{"compound": "GaSb3SeTe5", "space_group": "No. 6", "method": "PBE+D3(BJ)", "V/N [Å^3/atom]": 29.2}
{"compound": "SrGeTeS6", "space_group": "No. 149", "method": "r²SCAN", "unit-cell edge length a [Å]": 6.273, "cell length c [Å]": 6.586, "mass per unit volume [g cm⁻³]": 3.553, "mean nearest-neighbour distance [Å]": 2.464}
{"compound": "W4S3Se5", "space_group": "No. 8", "system": "+1.5% biaxial strain in the (100) plane", "method": "GFN1-xTB (tight binding)", "average electron effective mass [mₑ]": 0.68}
{"compound": "GeHfO4", "space_group": "F-43m", "method": "PBE+U", "remark": "without LO-TO splitting", "highest-frequency Γ mode without LO–TO splitting [1/cm]": 989}
{"compound": "MnCu7Bi4", "space_group": "Amm2", "method": "SevenNet-l3i5 (machine-learned potential)", "remark": "doubtful: it relaxed to a cell whose proportions differ from the given one's by over 8%", "isotropic shear modulus μ (Hill approximation) [GPa]": 15.05, "Hill Young's modulus EH [GPa]": 42.42}
{"compound": "ZrHf2S5Se", "space_group": "No. 156", "system": "-0.75% biaxial strain in the (0001) plane", "method": "r2SCAN+D3(BJ)", "lattice strain perpendicular to the (0001) planes [%]": 0.331}
{"compound": "NiSc3C4", "space_group": "No. 71", "method": "optB86b-vdW", "density of states within about 0.2 eV of the Fermi energy [states/eV per atom]": 0.269}
{"compound": "InCa3", "space_group": "No. 225", "system": "+2% biaxial strain in the (001) plane", "method": "WC", "calculated energy gap [eV]": 0.00}
{"compound": "Al5Ga2BN8", "space_group": "No. 156", "method": "PBE", "V/N [Å^3/atom]": 10.4}
{"compound": "BiAg4", "space_group": "No. 68", "system": "at 0.5 GPa", "method": "r²SCAN", "distance from silver to the furthest atom in its first coordination sphere [Å]": 2.955, "volumetric strain [%]": -0.645}
{"compound": "W2Nb2As3P5", "space_group": "No. 8", "system": "-2% uniaxial strain along [010]", "method": "PET-OMat-S (machine-learned potential)", "ΔE vs. the undeformed cell [meV atom⁻¹]": 3.404, "tension-positive uniaxial stress [GPa]": -3.276}
{"compound": "In3NP2", "space_group": "No. 6", "method": "r²SCAN", "formation energy per atom [eV/atom]": -0.18}
{"compound": "Sr2ZrPbO6", "space_group": "Fm-3m", "method": "HSE06@PBE", "calculated energy gap [eV]": 4.52}
{"compound": "C15 ZrCr2", "space_group": "Fd-3m", "measured": "volume 15.65 Å³/atom (diffraction)", "method": "PET-OMat-S (machine-learned potential)", "V/N [Å^3/atom]": 15.1}
{"compound": "TiMo3Ge8", "space_group": "Pm", "system": "-2% uniaxial strain along [100]", "method": "PBEsol", "density of states within about 0.4 eV of the Fermi energy [states/eV per atom]": 0.371, "ΔE vs. the undeformed cell [meV atom⁻¹]": 4.539, "tension-positive uniaxial stress [GPa]": -4.694}
{"compound": "Zr2SrBaO6", "space_group": "No. 225", "system": "-2.4% biaxial strain in the (001) plane", "method": "GLLB-SC", "remark": "doubtful", "harmonic mean of the directional hole effective masses [mₑ]": 1.842}
{"compound": "TaAlBa2O6", "space_group": "No. 225", "method": "MACE-MPA-0 (machine-learned potential)", "lowest ω_opt(Γ) (< 0 if imaginary) [1/cm]": 133.0}
{"compound": "AlF3", "space_group": "Pm-3m", "method": "r2SCAN+SOC", "polycrystalline longitudinal sound velocity [km/s]": 9.210, "speed of sound (shear waves, polycrystal) [km/s]": 5.335, "Debye temperature from elastic constants [K]": 778.9}
{"compound": "Mo2STe3", "space_group": "Imm2", "system": "-1% biaxial strain in the (010) plane", "method": "optB88-vdW", "harmonic mean of the directional hole effective masses [mₑ]": 1.033, "ΔE vs. the undeformed cell [meV atom⁻¹]": 2.639, "direction-averaged in-plane stress σip (positive for tension) [GPa]": -1.682}
{"compound": "AlGaN2", "space_group": "No. 156", "system": "-2.25% uniaxial strain along [0001]", "method": "PBEsol", "calculated energy gap [eV]": 2.79}
{"compound": "HgCdSe2", "space_group": "No. 160", "system": "-3% biaxial strain in the (0001) plane", "method": "LDA", "ΔE vs. the undeformed cell [meV atom⁻¹]": 13.02, "direction-averaged in-plane stress σip (positive for tension) [GPa]": -2.448}
{"compound": "InSbTe2Se", "system": "nanosheet, on the lattice of BiSbTe2Se", "method": "r2SCAN+D3(BJ)-ATM", "remark": "doubtful", "ionization potential [eV]": 5.72}
{"compound": "WGeSi", "space_group": "No. 63", "system": "-1% biaxial strain in the (010) plane", "method": "PBEsol", "V/N [Å^3/atom]": 13.9}
{"compound": "Ti3Mo3C2P4", "space_group": "P-3m1", "method": "PET-OMAD-S (machine-learned potential)", "V/N [Å^3/atom]": 13.0}